Calculations on the (100) surface of ZrTiSi2 (space group Pmn21) (3.7 Å film) with GGA-PBE yield a density of states within about 0.2 eV of the Fermi level of 0.742 states/eV per atom.

With r2SCAN+D3(BJ), we obtain for a two-dimensional crystal of SbAsP₂ (space group P1) (1 ML) (remark: doubtful) an electron affinity of 3.27 eV.

With r2SCAN+rVV10, we obtain for WMo3Te4SSe3 (space group Pm) a density of 7.414 g/cm³, a mean distance to the nearest neighbour of 2.563 Å, a lattice constant a of 5.870 Å, a lattice constant b of 3.403 Å, a lattice constant c of 14.03 Å and a β of the conventional cell of 90.42 °.

Calculations on SiGe7 (space group P-43m) with GGA-PBE yield a volume of 23.5 Å³ per atom.

With GGA-PBEsol, we obtain for the (11-20) surface of Sc2CuGeN4 (space group P-6m2) (6.8 Å film) a surface energy of 0.68 J/m².

When bulk SnS2 (4-layer polytype, P63mc) is measured, the band gap is 2.22 eV (optical absorption). Calculations on a two-dimensional crystal of 4H-SnS₂ (N = 2 layers) with r2SCAN+D3(BJ) yield a calculated band gap of 1.77 eV.

In experiments on BN (cubic, F-43m), the electron affinity is -0.3 eV. Calculations on a sheet of r-BN (space group R3m) (4 layers) with r2SCAN+rVV10 (remark: doubtful) yield an electron affinity of 1.11 eV.

With DFT-LDA, we obtain for the (010) surface of SnGe2STe2 (space group Cm) (8.4 Å film) an electron affinity of 4.19 eV.

Experimentally, SnO (P4/nmm) has an ionisation energy of 4.65 eV (film, p-type, measured in air, photoelectron spectroscopy in air). With rev-vdW-DF2, we obtain for a two-dimensional crystal of SnO (space group Pmn2₁) (N = 2 layers) an ionization energy of 5.38 eV.

Calculations on the (010) surface of PdSe2 (space group Pa-3) (12.7 Å film) with GGA-PBEsol yield a mean distance to the nearest neighbour of 2.459 Å, a distance between the film's outermost nuclei of 10.83 Å and a shortest distance between two atoms of 2.400 Å.

With r²SCAN, we obtain for Sr₂ScVO₆ (space group I4/m) a calculated widest gap near the Fermi level of 1.661 eV and a calculated gap between filled and empty levels of 1.661 eV.

Calculations on MgZnGe2O6 (space group R3) with HSE06@PBE yield a calculated widest gap near the Fermi level of 4.868 eV and a calculated gap between filled and empty levels of 4.868 eV.

With GGA-PBE, we obtain for a (0001)-oriented surface of ilmenite-type ZnSnO₃ (space group R3̄) (9.5 Å thick film) a surface energy of 0.35 J/m².

With GGA-PBE, we obtain for a (110)-oriented surface of NbW₂CrP₂ (space group P4mm) (6.8 Å thick film) (remark: doubtful) a calculated band gap of 0.00 eV.

Measurements on FeCO3 (R-3c) find an ordered moment of 5 μB (calcite type, for Fe, neutron diffraction). Calculations on siderite (FeCO₃) (space group R3̄c) with GGA-PBEsol yield a largest spin moment on one atom of 3.374 μB.

With DFT-LDA, we obtain for nickel incorporated on the aluminum sublattice in G-phase MnAl₁₂ (site fraction 1/24) (remark: doubtful: it includes the strain energy of another functional's geometry) a substitution energy of -0.23 eV.

Calculations on cubic perovskite BiAlO₃ with MACE-MPA-0 (machine-learned potential) yield a volume of 11.0 Å³ per atom.

With GGA-PBEsol, we obtain for Y₃CdGaS₇ (space group P6₃) an electron effective mass of 0.55 electron masses.

With r²SCAN, we obtain for a (100)-oriented surface of Co₂ZrSi₂ (space group I4/mmm) (5.6 Å thick film) a work function of 4.48 eV.

Calculations on the (110) surface of YPtSb (space group F-43m) (11.5 Å film) with GGA-PBEsol yield a surface energy of 1.31 J/m².

With GGA-PBEsol, we obtain for a (100) film of TiSi (about 7 Å thick) a work function of 3.95 eV.

Experiment gives Cu2SnS3 (Cc) a = 6.653, b = 11.537, c = 6.665 Å (single crystal, single-crystal X-ray diffraction, on the paper's own axes). With GGA-PBE, we obtain for mohite (Cu₂SnS₃) a lattice constant a of 6.709 Å, a lattice constant b of 11.62 Å, a lattice constant c of 6.740 Å and a β of the conventional cell of 109.7 °.

With MACE-MPA-0 (machine-learned potential), we obtain for a neutral vacant silicon site (site 2 of 4) in ordered Si₀.₅Ge₀.₅ (space group P3m1) (32-atom simulation cell, Ge-rich chemical potentials) (remark: doubtful: the cell, or its vacuum, may be too small for this result) a formation energy of 2.80 eV.

Calculations on a two-dimensional crystal of PbSnO₂ (space group P4mm) (N = 2 layers) with rev-vdW-DF2 (remark: doubtful) yield an ionization energy of 3.25 eV.

With GGA-PBEsol, we obtain for Ga₆InAlN₈ (space group P4̄2m) a lattice constant a of 4.544 Å and a lattice constant c of 9.071 Å.

Calculations on Ta₆CN₂ (space group P3̄1m) with GGA-PBEsol yield a density of states within about 0.4 eV of the Fermi level of 0.329 states/eV per atom.

Calculations on a neutral vacant tin site (3-fold site) in Sn₂CGe (space group R3m) (28-atom supercell, referenced to the pure elements) with GGA-PBEsol (remark: doubtful: it includes the strain energy of another functional's geometry) yield a formation energy of 2.38 eV.

Calculations on a (001)-oriented surface of rock-salt YAs (space group Fm3̄m) (11.5 Å thick film) with GGA-PBEsol yield a surface energy of 0.78 J/m².

With GGA-PBEsol, we obtain for a (112̄0)-oriented surface of ordered Sn₀.₂₅Si₀.₂₅Ge₀.₅ (space group R3m) (H-capped slab of thickness 8.2 Å) an ionization energy of 4.52 eV.

With GGA-PBEsol, we obtain for sulfur incorporated on the nitrogen sublattice (next to 3 Ru and 3 Ti) in RuZrTiN₃ (space group P3m1) (8.33% S-doped) a lattice constant a of 3.184 Å, a lattice constant c of 7.362 Å, a mean distance from the doped site to its 6 nearest neighbours of 2.393 Å and a change in volume per atom of 6.154 %.

Calculations on a (001)-oriented surface of FeCo₄ (space group C2/m) (10.5 Å thick film) with EAM (force field) yield a surface energy of 2.21 J/m².

Calculations on ordered TiSi₀.₅Ge₀.₅ (space group P6̄m2) with GGA-PBEsol yield a mean Fermi velocity of 3.028 10⁵ m/s.